HSE06 hybrid DFT run on TiTaNbCo [#216] finished: theoretical Eg = 0.00 eV
PET-OMat-S (machine-learned potential) run on ZrTiMn2Co2 [#44], 1 + 1 superlattice finished: mean atomic volume = 13.4 A^3/atom
r2SCAN meta-GGA run on ScHf2As [#63] finished: N(E) within ~0.4 eV of EF = 0.733 states/eV per atom
LAK run on Zr2TaVN2 [P4mm] (remark: doubtful: it includes the strain energy of another functional's geometry) finished: ΔEf = -1.25 eV per atom
mBEEF run on A15 Mo3Si [Pm-3n] finished: ΔEf = -0.28 eV per atom [measured: formation enthalpy = -0.3016 eV/atom (298 K, Knudsen effusion)]
PET-OMAD-S (machine-learned potential) run on Ta2Pd5Ir5 [#10], 1 + 1 superlattice finished: ΔEf = -0.29 eV per atom
DFT (PBEsol) run on Zr2NbVC2N2 [#10], 2 + 2 superlattice finished: mean atomic volume = 11.0 A^3/atom
SevenNet-0 (machine-learned potential) run on VIr2Si3 [#160] finished: mean atomic volume = 15.8 A^3/atom